| Crystal | Space group | Case | Functional | Remark | Highest optical phonon frequency at Γ [cm⁻¹] | observed |
|---|---|---|---|---|---|---|
| Cu-Ag-In compound CuAgIn₄ | #123 | - | HSEsol | without LO-TO splitting | 171 | - |
| B₂Ga₂NSr | #139 | at 5 GPa | r2SCAN | without LO-TO splitting | 1321 | - |
| Zn-Zr-Ni compound ZnZrNi₂ | #123 | - | SevenNet-l3i5 (machine-learned potential) | without LO-TO splitting | 206 | - |
| zinc-blende gallium(III) nitride | #216 | - | PBEsol+D3(BJ) | without LO-TO splitting | 551 | highest zone-centre phonon 552 cm⁻¹ |
| Ca-Sc-Zn compound CaScZn₄ | #47 | +2% biaxial (001) strain at constant perpendicular cell length | PBEsol | without LO-TO splitting | 218 | - |
| Au₂S₃SeSiSr | #1 | - | PET-MAD-S 1.6 (machine-learned potential) | without LO-TO splitting | 500 | - |
| γ-magnesium orthogermanate | - | uniaxially strained by +1.5% along [001] | vdW-DF2 | without LO-TO splitting | 673 | unstrained Mg2GeO4 (Fd-3m): highest zone-centre phonon 777 cm⁻¹ (powder, Raman) |
| HfS₂Se₂Sn | #6 | - | rVV10 | without LO-TO splitting | 300 | - |
| Al4PAs2Sb | I-42m | +3% uniaxial strain along [100], other dimensions held | r2SCAN | without LO-TO splitting | 392 | - |
| Y₂NiZnSi₂ (yttrium nickel zinc silicide) | #25 | at 2.5 GPa | r2SCAN | without LO-TO splitting | 385 | - |
| GeMg₂N₄Pb | #31 | using the Mg₂SnGeN₄ cell parameters | r2SCAN | without LO-TO splitting | 750 | - |
| titanium(I) fluoride | #166 | at 3 GPa | HSE06+D3(BJ) | without LO-TO splitting | 583 | - |
| W-Cu-Ni compound WCu₂Ni | #139 | - | HISS | without LO-TO splitting | 276 | - |
| Pb3SnS4 | C2/m | +1.5% biaxial strain in the (001) plane | PBEsol | without LO-TO splitting | 228 | - |
| CNRuTi₃ | #44 | - | PBEsol | without LO-TO splitting | 746 | - |
| A15 Mo3Si | Pm-3n | - | PET-OMAD-S (machine-learned potential) | without LO-TO splitting | 340 | - |
| CaLa₂SnO₆ (calcium lanthanum tin oxide) | #146 | - | r2SCAN | without LO-TO splitting | 639 | - |
| BaSrAuZn | R3m | - | PBEsol | without LO-TO splitting | 161 | - |
| Cd₃Hg₂S₄Te | #44 | - | N12 | without LO-TO splitting | 270 | - |
| C₂GaGeV₄ | #187 | - | HSE06 | without LO-TO splitting | 694 | - |
| YScV2O8 | I-4 | -0.75% biaxial strain in the (001) plane | PBEsol | without LO-TO splitting | 833 | - |
| β-barium fluorozirconate | - | +3% biaxial strain parallel to (001) | r2SCAN | without LO-TO splitting | 549 | - |
| RuPdSi2 | P4/mmm | - | PBEsol | without LO-TO splitting | 406 | - |
| RhSn2 | I4/mcm | +3% biaxial strain in the (110) plane | PBEsol | without LO-TO splitting | 207 | - |